PBEsol gives GeSiW [Cm] (-1.2% strain applied along the [100] axis) a N(E) within ~0.2 eV of E_F of 0.151 states/eV per atom, a strain energy of 2.861 meV/atom and a uniaxial stress (tension positive) of -5.492 GPa.
PBEsol predicts that Sc2GaBiO6 [Cm] has a mean bond length between the Bi site and its 4 nearest neighbours of 2.287 angstrom.
r²SCAN gives ThGeO4 [I41/amd] a V/N of 14.4 Å3/atom. Experiment gives it a volume of 14.24 Å³/atom (diffraction).
PBEsol gives O9Sn2Sr3Zr [Pmm2] (remark: without LO-TO splitting) a highest Γ-point phonon frequency of 780 cm-1.
PBE+U predicts that O6PbSrZr2 [Pmm2] (remark: doubtful) has a directional harmonic mean hole mass ⟨1/m_h*⟩⁻¹ of 1.886 m₀.
PET-OMat-S (machine-learned potential) predicts that WMoO6 [Pmma] (+3.6% shear strain between [100] and [001]) has a strain energy of 3.257 meV/atom and a shearing stress of 2.029 GPa.
GFN1-xTB (tight binding) predicts that Al4PAs3 [Cm] has a lowest optical-branch frequency at the BZ center (negative for an imaginary mode) of 48.21 cm-1.
SCAN gives InLa2O6Ti [R-3] (remark: doubtful: it includes the strain energy of another functional's geometry) a formation energy of -3.20 eV atom⁻¹.